crystal & symmetry & system & theory & remark & result & measured \\
\hline
Mg2Zr5O12 & P-1 & (111) surface & r2SCAN & - & ionization potential 6.84 eV & - \\
ScAlO3 & R3c & - & r2SCAN & - & shear modulus 110 GPa; Young's modulus 277 GPa & ScAlO3 (perovskite, Pnma): shear modulus 140 GPa (isotropic aggregate) \\
Sr3FeVReO9 & P3m1 & - & r2SCAN & - & width of the clear window above the lowest plasmon 0.00 eV; chroma C* 20; lightness L* 33; redness a* 3; yellowness b* -20; least plasma energy over polarisations 0.12 eV & - \\
WRe2C & P3m1 & - & r2SCAN & - & density 18.64 g/cm³; energy above competing phases 89 meV/atom; cohesive energy 7.67 eV/atom; states at Fermi level 0.47 per eV per atom & - \\
AcSb & Fm-3m & - & r2SCAN+rVV10 & - & volume 38.8 Å³ per atom & - \\
CsSnCl3 & I23 & - & HSE06 & - & computed band gap 1.84 eV & CsSnCl3 (cubic perovskite, Pm-3m): band gap 2.83 eV (powder, 300 K, UV-visible diffuse reflectance) \\
AsOCl & P212121 & - & HSE06+D3 & - & frequency of the strongest Raman line in HSE06 323 cm⁻¹; scattering efficiency of the strongest Raman line above 50 cm⁻¹ in HSE06 1967.8 10⁻⁹ per cm and steradian; scattering efficiency of all the Raman lines above 50 cm⁻¹, longitudinal ones aside, in HSE06 3482.5 10⁻⁹ per cm and steradian; share of the strongest Raman line in the spectrum's area, in HSE06 57 %; highest vibration at Γ, without the longitudinal shift, in HSE06 842 cm⁻¹ & - \\
Hf3Ta2Si3B & P63/mcm & - & r2SCAN, with independent particles & - & film's extinction coefficient k at 365 nm 2.43; film's refractive index n at 365 nm 2.85 & - \\
Pt5Si3(111) surface & Pbam & - & r2SCAN & perhaps lowered by a distortion & surface energy 1.16 J/m² & - \\
FeAlO4H2 & Pm & temperature: 300, grain: 20 & Boltzmann equation in PET-OMat, on a structure that the potential relaxed and DFT didn't & - & mean lattice thermal conductivity at 300 K by the Boltzmann equation in a learned potential 12.77 W/(m K); lattice thermal conductivity in its best direction at 300 K by the Boltzmann equation in a learned potential 15.97 W/(m K); lattice thermal conductivity in its worst direction at 300 K by the Boltzmann equation in a learned potential 10.49 W/(m K); ratio of the best direction's lattice thermal conductivity to the worst's at 300 K by the Boltzmann equation in a learned potential 1.52; mean lattice thermal conductivity with one isotope of each element at 300 K by the Boltzmann equation in a learned potential 12.89 W/(m K); mean width of the phonons, as a share of their frequency, at 300 K by the Boltzmann equation in a learned potential 1.24 % & - \\
K6AlO3 & P-1 & wavelength: 633, thickness: 10 & r2SCAN, for the best-conducting or the mean polarisation & - & energy of the lowest plasmon for the best-conducting or the mean polarisation 2.38 eV & - \\
KAuAl2Te3Se & I41/acd & temperature: 300 & Boltzmann equation in r2SCAN & - & mean lattice thermal conductivity at 300 K by the Boltzmann equation in r2SCAN 0.32 W/(m K); lattice thermal conductivity in its worst direction at 300 K by the Boltzmann equation in r2SCAN 0.31 W/(m K); ratio of the best direction's lattice thermal conductivity to the worst's at 300 K by the Boltzmann equation in r2SCAN 1.08; mean width of the phonons, as a share of their frequency, in r2SCAN at 300 K 6.8 %; share of the lattice thermal conductivity that is tunnelling between modes in r2SCAN at 300 K 54 % & - \\
Ca2InGa(211) surface & Fm-3m & - & PBEsol & - & surface energy 0.83 J/m² & - \\
CuPd3O4 & Pnnm & temperature: 300 & r2SCAN+U & without scattering by spins & lattice thermal conductivity in its best direction at 300 K by the Boltzmann equation in r2SCAN+U 56.73 W/(m K); mean lattice thermal conductivity with one isotope of each element at 300 K by the Boltzmann equation in r2SCAN+U 59.15 W/(m K); lattice thermal conductivity along a at 300 K by the Boltzmann equation in r2SCAN+U 53.38 W/(m K); lattice thermal conductivity along b at 300 K by the Boltzmann equation in r2SCAN+U 53.45 W/(m K); lattice thermal conductivity along c at 300 K by the Boltzmann equation in r2SCAN+U 56.73 W/(m K) & - \\
Ca3AgHClF3 & Imm2 & - & r2SCAN & - & shear modulus 10 GPa; Young's modulus 28 GPa & - \\
Y3Ge7 & C2/m & - & r2SCAN & - & formation energy -0.55 eV per atom & - \\
TiGeTe & P4/nmm & - & optB86b-vdW & - & net magnetic moment 0.00 μB per atom & - \\
CsNa7Br2(105) surface & P4/mmm & - & r2SCAN+rVV10 & - & work function 2.55 eV & - \\
CdBe4Te5 & P-4m2 & temperature: 300 & HSE06 & - & lattice thermal conductivity in its best direction at 300 K by the Boltzmann equation in HSE06 15.44 W/(m K); mean lattice thermal conductivity with one isotope of each element at 300 K by the Boltzmann equation in HSE06 13.70 W/(m K); share of the heat-carrying phonons' scattering that is by four-phonon collisions at 300 K by the Boltzmann equation in HSE06 9.4 %; free path beyond which half of the heat is carried at 300 K by the Boltzmann equation in HSE06 63.0 nm; lattice thermal conductivity along a at 300 K by the Boltzmann equation in HSE06 15.44 W/(m K); lattice thermal conductivity along b at 300 K by the Boltzmann equation in HSE06 15.44 W/(m K) & - \\
ScMgPdIn & F-43m & - & HSE06 & - & computed band gap 0.00 eV & - \\
CaAs2O6(10-10) surface & P63/mcm & - & r2SCAN & - & surface energy 1.09 J/m² & - \\
Ti2B2C & R-3m & - & r2SCAN & - & resistivity at 300 K of a square wire 8 nm wide in r2SCAN 37.1 μΩ cm & - \\
Na2Li10Sn3Sb & P4/mmm & - & r2SCAN & - & volume 19.0 Å³ per atom & - \\
MnCoAs & F-43m & - & r2SCAN & - & net magnetic moment 1.00 μB per atom & - \\